## MoSe2 [P-6m2]
DFT-LDA results
harmonic mean of the directional hole effective masses: 1.182 mₑ
expt.: MoSe2 (P63/mmc): hole mass = 0.6 m_e (monolayer, 80 K, micro-ARPES)

## C12H16CdN2O8 [C2/m]
r2SCAN+D3(BJ) results
remark: doubtful
harmonic mean of the directional hole effective masses: 4.333 mₑ

## C2H6Cl5TaTe [Cmc21], pressure: 3 GPa
DFT-LDA results
harmonic mean of the directional hole effective masses: 1.268 mₑ

## carbon diselenide [Pnma]
rVV10 results
harmonic mean of the directional hole effective masses: 1.030 mₑ

## C6H23N3NiO7Se [P-1]
vdW-DF-cx results
remark: doubtful
harmonic mean of the directional hole effective masses: 8.422 mₑ

## HgCu2SiSeS2Te [Cm], +2% [001] uniaxial strain
r2SCAN meta-GGA results
harmonic mean of the directional hole effective masses: 0.753 mₑ
ΔE vs. the undeformed cell: 1.741 meV/atom
stress along the uniaxial loading direction (positive for tension): 1.253 GPa

## C6H4ClNO [P21], +1% biaxial strain in the (100) plane
r2SCAN+D3(BJ) results
harmonic mean of the directional hole effective masses: 3.415 mₑ
ΔE vs. the undeformed cell: 0.126 meV/atom
half-trace of the in-plane stress tensor (compression negative): 0.138 GPa

## SiSSe [P21/c], under uniaxial strain of +2% in the [001] direction, other dimensions fixed
DFT-LDA results
remark: doubtful
harmonic mean of the directional hole effective masses: 1.436 mₑ

## Mg2BaSi2O7 [C2/c], +1% [100] uniaxial strain
DFT (PBEsol) results
harmonic mean of the directional hole effective masses: 6.065 mₑ
ΔE vs. the undeformed cell: 0.268 meV/atom
stress along the uniaxial loading direction (positive for tension): 0.644 GPa

## C6H18Cr2N12 [R-3], +0.8% [1-100] uniaxial strain
rVV10 results
remark: doubtful
harmonic mean of the directional hole effective masses: 7.212 mₑ

## PbH3Br [Cmc21], pressure: 2.5 GPa
r2SCAN meta-GGA results
remark: doubtful
harmonic mean of the directional hole effective masses: 0.891 mₑ

## Sb4TeSe3Cl4 [P3m1], -2.4% biaxial strain parallel to (0001)
BEEF-vdW results
harmonic mean of the directional hole effective masses: 1.157 mₑ
ΔE vs. the undeformed cell: 5.500 meV/atom
half-trace of the in-plane stress tensor (compression negative): -1.202 GPa